Computed values

* Ti8C4N3 (C2/m), (20-1) surface: r²SCAN surface energy γ 1.8 J/m^2
* YbAu2In (Fm-3m): GGA-PBEsol calculated VBM–CBM gap 0.0 eV
* monoclinic Ca3MoO6(001) surface (P21/c, No. 14), against: SiC: band alignment (HSE06, as a correction to r²SCAN) (remark: from the mean of two faces 0.9 eV apart; about 0.8 eV more on a face of like energy) hole barrier height Φ_h from cubic-phase SiC (HSE06) -0.07 eV, minimum band offset relative to cubic SiC at the most stable surface (HSE06) -0.07 eV
* C15 YCo2: r²SCAN density 7.44 g/cm^3, decomposition energy ΔE_d (compound minus competing phases) 51 meV atom⁻¹, cohesive energy 4.61 eV/atom, density of states at the Fermi level 1.05 per eV per atom
* rock-salt HfC (Fm-3m): r²SCAN+rVV10 enthalpy of formation -1.1 eV/atom; vs measured: formation enthalpy = -55 kcal/mol (cubic face-centered)
* monoclinic InGaTe3(010) surface (Cc, No. 9): r²SCAN (remark: on (010), C next to In, H to Te) dissociation barrier of adsorbed CH4 (r2SCAN) 1.86 eV, energy barrier for dissociating gaseous CH4 on the surface (r²SCAN) 1.726 eV, dissociative chemisorption energy of CH4 with fragments on neighbouring sites at the r²SCAN level 0.75 eV, energy of the CH4 dissociation transition state with the r2SCAN functional 1.73 eV
* orthorhombic LaGeSb(021) surface (Cmcm, No. 63): r²SCAN work function φ 4.4 eV
* orthorhombic Pd6Ag5Ga(001) surface (Immm, No. 71): r²SCAN surface energy γ 1.2 J/m^2
* CaMg2N2 (P-3m1), (10-11) surface: r²SCAN surface energy γ 1.0 J/m^2
* Cu2MgSiS4 (Pmn21): HSE valence-band N_v*K* at the HSE06 level 1.4, hole mass m_h along the lowest-mass direction with the HSE06 hybrid functional 0.55 m₀, HSE06-calculated hole mass m_h along the highest-mass direction 3.26 m₀, smallest HSE06 direct gap between the top two valence bands near the band edge 0.10 eV, assured valence-band Fermi surface complexity factor N_v*K* from HSE06 1.4, assured HSE06 hole DOS effective mass 1.43 m₀
* monoclinic Ga3BN4 (Cm, No. 8): HSE calculated smallest direct gap 3.64 eV
* orthorhombic Ca3In2Ge3(201) surface (Pnma, No. 62): r²SCAN surface energy γ 0.8 J/m^2
* cubic NaZr3N4 (Pm-3m, No. 221): r²SCAN density 6.17 g/cm^3, decomposition energy ΔE_d (compound minus competing phases) 113 meV atom⁻¹, cohesive energy 6.24 eV/atom, density of states at the Fermi level 0.13 per eV per atom
* rhombohedral Sb2SiTe4(11-20) surface (R3m, No. 160): r²SCAN+rVV10 surface energy γ 0.5 J/m^2
* matlockite (PbClF) (P4/nmm, No. 129): r²SCAN+rVV10 calculated VBM–CBM gap 3.9 eV; vs measured: band gap = 5.2 eV (single crystal, reflection spectroscopy)
* orthorhombic TlCu2O2(010) surface (Pbcm, No. 57): r²SCAN Cl adsorption energy (r2SCAN) -0.26 eV
* ZrCu4Si2 (P42/mnm): r²SCAN K_0 158 GPa
* triclinic LiCu15Cd8Si8Se24S8 (P1, No. 1): r²SCANh calculated VBM–CBM gap 1.6 eV
* orthorhombic BaMnO4 (Pnma, No. 62): HSE calculated smallest direct gap 1.82 eV
* tetragonal TaGa3(101) surface (I4/mmm, No. 139): r²SCAN work function φ 4.3 eV
* Mg2NbN3 (C2/c): r²SCAN density 4.88 g/cm^3, decomposition energy ΔE_d (compound minus competing phases) 17 meV atom⁻¹, cohesive energy 5.26 eV/atom
* hexagonal ErNiIn (P-62m, No. 189): r²SCAN+rVV10 density 9.86 g/cm^3, decomposition energy ΔE_d (compound minus competing phases) 3 meV atom⁻¹, density of states at the Fermi level 0.83 per eV per atom
* monoclinic Au5Sn4 (C2/m, No. 12), no spin: r²SCAN+rVV10 cell volume per atom 22 Å^3/atom
* Gd2WO6 (C2/c): HSE calculated VBM–CBM gap 4.1 eV